Calculated properties

[r²SCAN+rVV10] BaZnBO3F [No. 174]: calculated electronic band gap = 4.18 eV [lab value: optical gap 5.56 eV (UV cut-off)]
[DD-r²SCANH with spin-orbit coupling] WNa2Te4O12 [No. 15]: calculated electronic band gap = 4.75 eV
[DD-RSH-CAM with spin-orbit coupling] BeGeAs2 [I-42d]: calculated electronic band gap = 1.19 eV
[HSE] Mg3CdSe4 [P-43m]: calculated electronic band gap = 2.99 eV
[r²SCAN+rVV10] Tb4SnSe3 [I4/mmm] (remark: 4f levels left out): calculated electronic band gap = 0.00 eV
[HSE] Nb8SnTi3Zn4Pb16O48 [No. 8]: calculated electronic band gap = 2.90 eV
[G0W0 with spin-orbit coupling] Ga5Bi3O12 [No. 230]: calculated electronic band gap = 4.21 eV
[HSE] AuLuBa2O4 [No. 123]: calculated electronic band gap = 2.82 eV
[HSE06 with spin-orbit coupling] BiAs3 [No. 166]: calculated electronic band gap = 0.00 eV
[r²SCAN] Pt3PrP [No. 129] (remark: 4f levels left out): calculated electronic band gap = 0.00 eV
[r²SCAN] Ta2Sb4O11 [No. 2]: calculated electronic band gap = 3.13 eV
[r²SCAN] In3Cd3Zr2 [No. 47]: calculated electronic band gap = 0.00 eV
[evGW0] Al2Te2Se [No. 44]: calculated electronic band gap = 3.36 eV
[r²SCAN] Rb2Ga2B2P4O18H2 [No. 1]: calculated electronic band gap = 5.77 eV
[HSE] Al3BC3 [No. 194]: calculated electronic band gap = 2.62 eV
[QSGW] ordered AuGa0.5Al0.5Se2 [No. 82]: calculated electronic band gap = 1.20 eV
[GW (G0W0 from r²SCAN)] SnIn2ZnP4 [No. 121], start: r²SCAN: calculated electronic band gap = 1.47 eV
[HSE] ThCu2K2Te4 [No. 12]: calculated electronic band gap = 1.01 eV
[HSE] MgCdZn2Te4 [I-42m]: calculated electronic band gap = 2.16 eV
[r²SCAN] Hf3GeN2 [P63/mmc]: calculated electronic band gap = 0.00 eV
[HSE] AgInCr4S8 [F-43m]: calculated electronic band gap = 1.29 eV
[r²SCAN+U] β-FeBiO3: calculated electronic band gap = 2.21 eV
[HSE] Ag16Mg7ZnGe8O32 [I-4]: calculated electronic band gap = 1.92 eV
[r²SCAN] Cs2CeO3 [Cmc21]: calculated electronic band gap = 2.58 eV